When Ce3 Sn1 (Pm-3m) is calculated with r2SCAN, the bulk modulus is 38 GPa. When Al1 V2 (Fmmm) is calculated with r2SCAN, the bulk modulus is 120 GPa. We ran r2SCAN on Ca1 Mg2 Sb2 (P-3m1) and found that its bulk modulus is 43 GPa. When Ge2 Hf5 Sb2 (Cmce) is calculated with r2SCAN, the bulk modulus is 122 GPa. We ran r2SCAN+rVV10 on CdI2-type HfTe2 and found that its bulk modulus is 27 GPa. We ran r2SCAN+U on Gd2Mo2O7 (I41/a) and found that its bulk modulus is 194 GPa. As measured, Gd2Mo2O7 (Fd-3m) has a bulk modulus of 151.8 GPa (powder, 295 K, synchrotron XRD in a diamond anvil cell). When Sb3 Sc4 (I-43d) is calculated with r2SCAN+rVV10, the bulk modulus is 78 GPa. We ran r2SCAN on Mg4Au2In5 (P2/m) and found that its bulk modulus is 56 GPa. When Co4 Fe1 Mn5 (P4/mmm) is calculated with r2SCAN, the bulk modulus is 170 GPa. We ran r2SCAN on Co7 Pd6 (R-3m) and found that its bulk modulus is 194 GPa. When Sb1 Te4 Y5 (I4/mmm) is calculated with r2SCAN+rVV10, the bulk modulus is 65 GPa. When N1 O3 P1 Sr2 (Pnma) is calculated with r2SCAN+rVV10, the bulk modulus is 92 GPa. We ran r2SCAN on In1 N1 O1 Zn1 (P3m1) and found that its bulk modulus is 138 GPa. When Cr1 O5 Ta1 (P4/n) is calculated with r2SCAN+U+rVV10, the bulk modulus is 58 GPa. When As4 Cd3 Cu2 O16 (P1) is calculated with r2SCAN+U, the bulk modulus is 46 GPa. When GeTeS (P21/c) is calculated with r2SCAN+D4, the bulk modulus is 17 GPa.